In experiments on SZn (4-layer polytype, P63mc), the volume is 19.81 Å³/atom (diffraction). At the DFT-LDA level, 9R-SZn shows a volume of 19 Å³/atom.
According to r2SCAN meta-GGA, Al3In3P2Sb4 [P3m1] has a volume of 29 Å³/atom.
According to PET-OMat-S (machine-learned potential), SrCaIr4Ge4 [Cmmm] has a volume of 19 Å³/atom.
At the r2SCAN meta-GGA level, AsNbO5 [P4/n] shows a volume of 13 Å³/atom.
At the PET-OMat-S (machine-learned potential) level, Co2ZrSi2 (cobalt zirconium silicide) [Fmmm] shows a volume of 14 Å³/atom.
According to GGA-PBEsol, Ti6BAs2 [P-62m] has a volume of 14 Å³/atom.
According to PET-OMAD-S (machine-learned potential), Ba2MgCdGa6 [C222] has a volume of 23 Å³/atom.
According to HSE06 hybrid DFT, the Sr-Pd-Al compound Sr2PdAl3 [P-6m2] has a volume of 26 Å³/atom.
At the GGA-PBEsol level, WNb3C3 (tungsten niobium carbide) [R3m] shows a volume of 12 Å³/atom.
According to GGA-PBEsol, MgY2HfO6 (magnesium yttrium hafnium oxide) [R3] has a volume of 13 Å³/atom.
According to TM, the Ru-Rh-Sn compound RuRhSn4 [I422] has a volume of 19 Å³/atom.
At the MEAM (force field) level, Cu3Au-type Ni3Pt (+1% biaxial strain in the (110) plane) shows a volume of 12 Å³/atom.
At the DFT-LDA level, the Ti-Zn-In compound Ti3Zn2In [Cmmm] shows a volume of 16 Å³/atom.
At the r²SCAN0 level, Sc2InN3 (scandium indium nitride) [P-3m1] (at 4 GPa) shows a volume of 11 Å³/atom.
According to DFT-LDA, ordered Ge0.125Si0.875 [P-4m2] has a volume of 20 Å³/atom.
According to GGA-PBEsol, As6CdGe3Zn2 [C2] has a volume of 23 Å³/atom.
At the rigid-ion Morse (force field) level, ordered Ba0.5Ca0.5GeO3 [Fm-3m] shows a volume of 11 Å³/atom.
According to HSE06 hybrid DFT, PbSnS3 (lead tin sulfide) [C2/m] has a volume of 26 Å³/atom.
According to HSE06 hybrid DFT, ordered Mg0.25Hg0.25Zn0.5Te0.5Se0.5 [C2] has a volume of 28 Å³/atom.
According to DFT-LDA, Al2NP [R3m] (at 2.5 GPa) has a volume of 14 Å³/atom.
At the rVV10 level, SnBr2 (tin bromide) [C2/m] shows a volume of 32 Å³/atom.
At the HISS level, ordered Cd0.5Hg0.5S0.75Te0.25 [Pc] shows a volume of 27 Å³/atom.
According to r2SCAN meta-GGA, ordered SrZn2Al0.5In0.5Si [C2] has a volume of 20 Å³/atom.
According to GGA-PBEsol, ScNbO4 (scandium niobium oxide) [C2/m] (+2.4% biaxial strain in the (001) plane) has a volume of 14 Å³/atom.